DFT results

crystal & space group & case & functional & remark & result & experiment \\
\hline
InGaSe$_{2}$ & I222 & - & DFT (PBE) & - & volume 26.7 Å^3/atom & - \\
TiTa$_{2}$Si$_{6}$ & C222 & ε_[010] = -2%, uniaxial & PW91 & - & density of states within about 0.2 eV of the Fermi energy 0.238 states/eV per atom & - \\
Zr$_{3}$NbN$_{4}$ & P4/mmm & - & MACE-MPA-0 (machine-learned potential) & - & volume 12.0 Å^3/atom & - \\
HfCoNiSi$_{2}$ & F222 & I$\bar{4}$m2 site ordering & DFT (PBE) & - & density of states within about 0.4 eV of the Fermi energy 0.603 states/eV per atom; degree of spin polarisation around E$_{F}$ -1.09 %; highest spin moment of any atom 0.525 μ_B & - \\
nickel oxide & R$\bar{3}$m & - & DFT (PBEsol) & doubtful & computed band gap E$_{g}$ 0.61 eV & band gap = 4.0 eV (powder, O K-edge x-ray emission and absorption) \\
alpha-germanium nitride & - & - & PW91 & doubtful: it includes the strain energy of another functional's geometry & formation enthalpy -0.06 eV per atom & Ge3N4 (phase not stated): formation enthalpy = -63 kJ/mol \\
LaAl$_{3}$O$_{6}$ & P3m1 & - & DFT (PBEsol) & - & crystal density 4.492 g/cm3; mean nearest-neighbour distance 1.912 Å; lattice parameter along the a axis 3.165 Å; lattice constant c 13.46 Å; average distance from the Al site to its first coordination shell 1.998 Å & - \\
TaMoSe$_{4}$ & - & atomically thin sheet, +3% in-plane uniaxial strain perpendicular to the shortest lattice vector & DFT (PBE) & - & density of states within about 0.2 eV of the Fermi energy 0.546 states/eV per atom; strain energy 8.746 meV per atom; uniaxial stress as force per unit width (positive for tension) 2.675 N/m & - \\